First-principles data

compound  symmetry  system  theory  remark  result  experiment
LaAu3SiAl  P2/m  uniaxial [100] strain of -4.5%, laterally clamped  GGA-PBE  -  mean nearest-neighbour distance 2.731 angstrom; shortest La–neighbor distance in the first coordination shell 3.125 angstrom; first-shell La bond distance (max.) 3.608 angstrom  -
aluminum nitride  -  [0001], [11-20] shear strain component = +3.6%  GW (G₀W₀@PBE)  -  calculated E_gap 5.81 eV  unstrained AlN (wurtzite, P63mc): band gap 6.2 eV (300 K, direct)
TiMoN2  P63/mmc  -1% biaxial strain in the (0001) plane  GGA-PBE  -  lowest optical phonon frequency at Γ (imaginary shown as negative) 129.7 cm-1  -
Ti3Se4  C2/m  [001], [010] shear strain component = +3%  vdW-DF-cx  -  density of states within about 0.2 eV of the Fermi energy 0.925 states/eV per atom; spin polarisation of the electronic states near the Fermi level 33.62 %; maximum spin magnetic moment on a single atom 0.743 μ_B  -
ScInNb2O8  P2  +3% shear strain between [001] and [010]  GGA-PBEsol  -  electron effective mass 1.83 m₀  -
B33 CuZr  -  +3% axial strain in the [001] direction  SevenNet-0 (machine-learned potential)  -  mean atomic volume 17.8 Å³/atom  -
GeSi5  Pm  -  Tersoff (force field)  -  mean atomic volume 20.4 Å³/atom  -
ThCr2Si2-type BaNi2As2  -  +1.2% axial strain in the [110] direction  GGA-PBEsol  -  calculated E_gap 0.00 eV  unstrained BaNi2As2 (I4/mmm): band gap 0 eV (metallic, no gap)
Fe3Ga  Pm-3m  fixed Fe3Si cell  SevenNet-l3i5 (machine-learned potential)  -  lowest optical phonon frequency at Γ (imaginary shown as negative) 172.2 cm-1  -
MgZn4Se5  R3m  -  SevenNet-l3i5 (machine-learned potential)  -  mean atomic volume 24.3 Å³/atom  -
AlTaO4  Cmc21  +2.25% biaxial strain in the (001) plane, other dimensions held  GGA-PBEsol  -  ΔE vs. the undeformed cell 14.26 meV/atom; mean in-plane normal stress in the tension-positive convention 8.601 GPa  -
ScB2N3  P63/mmc  on the lattice of AlB2N3  rev-vdW-DF2  -  mean nearest-neighbour distance 1.798 angstrom; average Sc-site bond length (6 nearest neighbors) 2.503 angstrom  -
Ge5Sn  P-62m  -  GFN1-xTB (tight binding)  -  mean atomic volume 25.4 Å³/atom  -
vanadium nitride  Fm-3m  under 9 GPa  GGA-PBEsol  -  unit-cell parameter a 4.043 angstrom; density 6.530 g/cc; mean nearest-neighbour distance 2.021 angstrom; minimum V–neighbor distance d_min 2.021 angstrom  VN (B1 rock-salt, Fm-3m) at ambient pressure: density 6.04 g/cm³ (directly measured, not X-ray); VN (NaCl type, Fm-3m) at ambient pressure: a = 4.135 Å (powder, 302 K, X-ray diffraction)
Ni2PAs  P-6m2  -  LDA  without LO-TO splitting  top zone-centre optical mode 326 cm-1  -
Sb2Se3  Pnma  -1.5% uniaxial strain along [010]  PBE+D3(BJ)  -  first-shell Sb bond distance (max.) 3.105 angstrom; average transverse strain 0.498 %  -
BeGeCTe  I2_12_12_1  -  r²SCAN  -  ΔEf 0.40 eV atom⁻¹  -
SnGe3Se2Te2  C2/m  -  GGA-PBE  doubtful: the gap is so narrow that the bands may be crossed or inverted  calculated min. direct gap 0.068 eV  -
hexagonal InGaO3  P63/mmc  +1% uniaxial strain along [0001]  GGA-PBEsol  -  ΔE vs. the undeformed cell 0.636 meV/atom; stress along the uniaxial loading direction (positive for tension) 1.954 GPa  -
In2GaN3  P-3m1  (10-10)-plane biaxial strain: +2.25%, cell clamped out of plane  LDA  -  mean nearest-neighbour distance 2.205 angstrom; shortest Ga–neighbor distance in the first coordination shell 2.108 angstrom; first-shell Ga bond distance (max.) 2.234 angstrom  -
CsRbPb2Br6  P4/mmm  -  GGA-PBE  -  calculated E_gap 1.80 eV  -
PdCoSi4  P4/mmm  (001) plane strained biaxially by +1.5%  GGA-PBEsol  without LO-TO splitting  top zone-centre optical mode 399 cm-1  -
Cu2SSe  P-6m2  under 4 GPa  GGA-PBEsol  -  density of states within about 0.2 eV of the Fermi energy 0.638 states/eV per atom; mean Fermi speed 4.924 10⁵ m/s  -
rubidium telluride  P6_3/mmc  under 1.5 GPa  SCAN  -  hole eff. mass (directional harmonic avg.) 0.468 m₀  -